Na3MgHP2O8 (P-1): calculated and measured properties

Volume. Calculations give 10.65 Å³/atom with r2SCAN+rVV10, 10.79 Å³/atom with r²SCAN and 10.92 Å³/atom with HSE06. Experiment gives 10.91 Å³/atom (293 K, diffraction).